With r²SCAN, we obtain for barium titanium oxide (I4/m) ((001) in-plane biaxial strain of +2%) a V/N of 15.7 Å³ per atom. Measurements on unstrained BaTiO3 (R3m) find a volume of 12.84 Å³/atom (diffraction).
With GGA-PBE, we obtain for Sc$_{2}$H$_{3}$P$_{3}$O$_{9}$ (P6$_{3}$/m) ((0001) in-plane biaxial strain of +1.2%) a computed minimum vertical band gap of 4.660 eV.
Calculations on Mn4As2P (Cmcm) with GGA-PBE yield a maximum site-projected spin moment of 2.410 μ_B.
Calculations on WNb3C2N2 (Pm) with LAK yield a density of states within about 0.2 eV of the Fermi energy of 0.365 states/eV per atom.
With SevenNet-0 (machine-learned potential), we obtain for HgSbO$_{2}$ (R-3m) (remark: doubtful: it relaxed to a cell whose proportions differ from the given one's by over 8%) an E$_{form}$ of -0.76 eV atom⁻¹.
Calculations on Ta$_{3}$Al$_{3}$C$_{5}$ (P6$_{3}$/mmc) (under uniaxial strain of -0.5% in the [1-100] direction) with GGA-PBEsol yield a V/N of 11.0 Å³ per atom.
With GGA-PBE, we obtain for a 2D sheet of MnBiSbTe$_{4}$ a maximum site-projected spin moment of 4.622 μ_B.
With GGA-PBEsol, we obtain for ordered CuIn$_{0.5}$Ga$_{0.5}$Se$_{2}$ (I-4) an E$_{form}$ of -0.43 eV atom⁻¹.